Calculated properties

According to rVV10, LuNiSi3 in Cmmm has a unit cell dimension a of 3.927 Å, a cell parameter along the b axis of 20.940 Å and a unit cell dimension c of 3.921 Å. At the MS2 level, La5Ge3 in P63/mcm shows a unit cell dimension a of 8.954 Å and a unit cell dimension c of 6.846 Å. When it is measured, a = 8.96, c = 6.8 Å (hexagonal). According to SCAN, SnCu2Tl2S4 in Ibam, no. 72 has a unit cell dimension a of 5.241 Å, a cell parameter along the b axis of 11.509 Å and a unit cell dimension c of 13.617 Å. When it is measured, a = 5.379, b = 11.268, c = 13.413 Å (175 K, diffraction, on the paper's own axes). At the rVV10 level, MnP-type PdGe shows a unit cell dimension a of 5.925 Å, a cell parameter along the b axis of 3.612 Å and a unit cell dimension c of 6.415 Å. Experiment gives it a = 5.782, b = 3.481, c = 6.259 Å (diffraction, on the paper's own axes). At the HSE06 level, jeppeite (Ti6K2O13) shows a unit cell dimension a of 15.650 Å, a cell parameter along the b axis of 3.777 Å, a unit cell dimension c of 9.111 Å and an interaxial angle β of 100.10 deg. According to rVV10, Mn2BiO5 in Pbam, no. 55 has a unit cell dimension a of 7.567 Å, a cell parameter along the b axis of 8.668 Å and a unit cell dimension c of 5.795 Å. Experiment gives Mn2BiO5 (Pbam) a = 7.53, b = 8.528, c = 5.754 Å (orthorhombic Pbam, phase P1 (magnetic ground state), 10 K, synchrotron powder XRD, on the paper's own axes). At the RPBE level, β-CdTeO3 (remark: it relaxed far from the starting structure) shows a unit cell dimension a of 8.027 Å, a cell parameter along the b axis of 14.776 Å and a unit cell dimension c of 11.586 Å. As measured, CdTeO3 (Pnma) has a = 7.458, b = 14.522, c = 11.046 Å (293 K, diffraction, on the paper's own axes). According to optB86b-vdW, demicheleite-(Cl) (BiSCl) in Pnma, no. 62 has a unit cell dimension a of 7.804 Å, a cell parameter along the b axis of 3.993 Å and a unit cell dimension c of 9.887 Å. Measurements on it find a = 7.751, b = 3.995, c = 9.992 Å (diffraction, on the paper's own axes).